First-principles data

With PET-OMat-S (machine-learned potential), we obtain for VFeSi2 (P21) a volume of 12.2 Å3/atom. Calculations on perovskite NiKF3 (Pm-3m) with r2SCAN yield a volume of 12.9 Å3/atom. Calculations on Ti2ZrHfSr4O12 (I4/mmm) with PBE yield a volume of 13.3 Å3/atom. With PBEsol, we obtain for Al4N3P (P3m1) a volume of 12.5 Å3/atom. With SevenNet-l3i5 (machine-learned potential), we obtain for Ba2F2ClI (P4mm) a volume of 28.4 Å3/atom. Calculations on hexagonal close-packed Os with PET-OMat-S (machine-learned potential) yield a volume of 14.4 Å3/atom. When Os (P63/mmc) is measured, the volume is 13.99 Å³/atom (diffraction). With PBE+D3(BJ), we obtain for BiSbSeTe2 (C2/m) a volume of 30.8 Å3/atom. With PBEsol, we obtain for In2AsP (P3m1) a volume of 26.7 Å3/atom. Calculations on Al2PdO4 (Fd-3m) with PBEsol yield a volume of 10.2 Å3/atom. Calculations on Sc3B5P8 (Pm) with PET-OMat-S (machine-learned potential) yield a volume of 15.0 Å3/atom. Calculations on Ta2Y5LaO14 (C2/m) with r2SCAN yield a volume of 13.4 Å3/atom. Calculations on GaK2CsCl6 (Fm-3m) with PET-OMat-S (machine-learned potential) yield a volume of 35.2 Å3/atom. With PBE, we obtain for alpha-cristobalite SiO2 a volume of 15.4 Å3/atom. In experiments on it, the volume is 14.11 Å³/atom (10 K, diffraction). With PET-OMAD-S (machine-learned potential), we obtain for PbSn4S3Te2 (R3m) a volume of 26.8 Å3/atom. With PBEsol, we obtain for ZnSiN2 (P3m1) a volume of 10.4 Å3/atom. With SevenNet-0 (machine-learned potential), we obtain for CdPbCs2Br6 (P4/mmm) a volume of 39.5 Å3/atom. With MACE-MPA-0 (machine-learned potential), we obtain for NbTa3O10 (Pm) a volume of 17.5 Å3/atom. With PBEsol, we obtain for monoclinic Cr3Te4 a volume of 23.0 Å3/atom. With PBE, we obtain for Sr2TiRuO6 (I4/m) a volume of 12.3 Å3/atom. With PBEsol, we obtain for Mn3Ge (Pm-3m) a volume of 11.6 Å3/atom. With PBEsol, we obtain for Zn5S3Se2 (R3m) a volume of 20.4 Å3/atom. Calculations on GaCaGeH (P3m1) with PET-OMat-S (machine-learned potential) yield a volume of 17.8 Å3/atom. As measured, GaCaGeH (P3m1) has a volume of 17.90 Å³/atom (diffraction). With PBEsol, we obtain for Sn4Ge3 (C2/m) a volume of 24.1 Å3/atom. Calculations on AlN (P-6m2) with rVV10 yield a volume of 12.9 Å3/atom. Experimentally, AlN (P63mc) has a volume of 10.43 Å³/atom (diffraction). With PET-OMAD-S (machine-learned potential), we obtain for NiPdSi2 (Pmn21) a volume of 13.3 Å3/atom. Calculations on AlGaIn2Sb3As (Pm) with LDA yield a volume of 29.4 Å3/atom. With LDA, we obtain for Al2SbAs (P-4m2) a volume of 25.6 Å3/atom. Calculations on bcc In with PBE yield a volume of 27.6 Å3/atom. In the lab, In (I4/mmm) shows a volume of 26.02 Å³/atom (diffraction). With PBE, we obtain for Nb3CN2 (Immm) a volume of 11.0 Å3/atom. Calculations on SiGe3 (P-4m2) with PBEsol yield a volume of 22.2 Å3/atom. With MACE-MPA-0 (machine-learned potential), we obtain for Ge2BiSbTe5 (Cm) a volume of 33.2 Å3/atom. Calculations on TeMoO6 (P4mm) with PBEsol yield a volume of 13.7 Å3/atom.